Computed values

HSE06@PBE gives Zn₂HgBeTe₄ (space group Pm) a calculated E_g (direct) of 1.703 eV.
r2SCAN predicts that tetragonal TiBaO₃ (biaxially strained by +1.5% in the (100) plane, cell otherwise fixed) has a calculated E_g (direct) of 2.652 eV. Experiment gives unstrained TiBaO3 (tetragonal, P4mm) a smallest direct gap of 3.13 eV (single crystal, 298 K, from k^2 extrapolation, optical absorption edge).
r2SCAN predicts that ZnMg₃O₄ (space group Cm) has a calculated E_g (direct) of 3.084 eV.
r2SCAN gives Li4AgF5 (space group R-3m) (+3% biaxial strain in the (0001) plane) a calculated E_g (direct) of 2.802 eV.
HSE06@PBE gives Ta₂LuLaO₈ (space group P2) a calculated E_g (direct) of 6.104 eV.
mBJ predicts that SnMgGe₂N₄ (space group Cm) has a calculated E_g (direct) of 2.261 eV.
GW (G0W0@PBE) predicts that wurtzite AlAs (uniaxial strain ε = -1.2% along [11-20]) has a calculated E_g (direct) of 2.446 eV. As measured, unstrained AlAs (zincblende, F-43m) has a smallest direct gap of 3.03 eV (300 K, excitonic gap, photoluminescence).
PBEsol predicts that Al₂YInN₄ (space group P-42m) has a calculated E_g (direct) of 1.847 eV.
LDA predicts that a 2D sheet of Sb₂S₃ has a calculated E_g (direct) of 1.210 eV.
PBE gives Y₂GeSnO₇ (space group Cm) a calculated E_g (direct) of 3.381 eV.
r2SCAN gives Pb2ZrSnSe6 (space group Cm) a calculated E_g (direct) of 1.210 eV.
GW (G0W0@PBE) predicts that wurtzite ZnO (uniaxial strain ε = +2% along [11-20]) has a calculated E_g (direct) of 1.736 eV. In the lab, unstrained ZnO (wurtzite, P63mc) shows a band gap of 3.38 eV.
PBEsol predicts that Ge₃Hf₃N₈ (space group Cc) has a calculated E_g (direct) of 2.201 eV.
LDA predicts that Mo₂Ta₂O₁₁ (space group R-3m) (uniaxial strain ε = +0.75% along [11-20]) has a calculated E_g (direct) of 2.406 eV.
GW (G0W0@PBE) gives B₃AlN₄ (space group P-43m) a calculated E_g (direct) of 5.120 eV.
LDA predicts that W₂SSe₃ (space group P3m1) has a calculated E_g (direct) of 1.302 eV.
rSCAN predicts that Ag₂BaO₂ (space group P-3m1) has a calculated E_g (direct) of 0.367 eV.
HSE06@PBE gives a sheet of InGaSe2 a calculated E_g (direct) of 2.325 eV.
GW (G0W0@PBE) predicts that wurtzite ZnTe (space group P63mc) has a calculated E_g (direct) of 2.081 eV. Measurements on ZnTe (P63mc) find a band gap of 2.3 eV (nanostructure, micro-photoluminescence of single nanowires at room temperature).
HSE06@PBE predicts that GeSiO4 (space group Cmmm) (+0.8% biaxial strain in the (001) plane) has a calculated E_g (direct) of 4.531 eV.
HSE06@PBE gives 3C-SiC ((111) in-plane biaxial strain of -1%) a calculated E_g (direct) of 5.707 eV. In experiments on unstrained SiC (3C, F-43m), the smallest direct gap is 6.0 eV (298 K).
optB88-vdW gives MoW₃Se₄Te₄ (space group Pmm2) a calculated E_g (direct) of 0.862 eV.
HSE06@PBE predicts that InGa2Al3As6 (space group Pm) has a calculated E_g (direct) of 1.632 eV.
r2SCANh predicts that ZrGeO₄ (space group P-4m2) has a calculated E_g (direct) of 2.220 eV.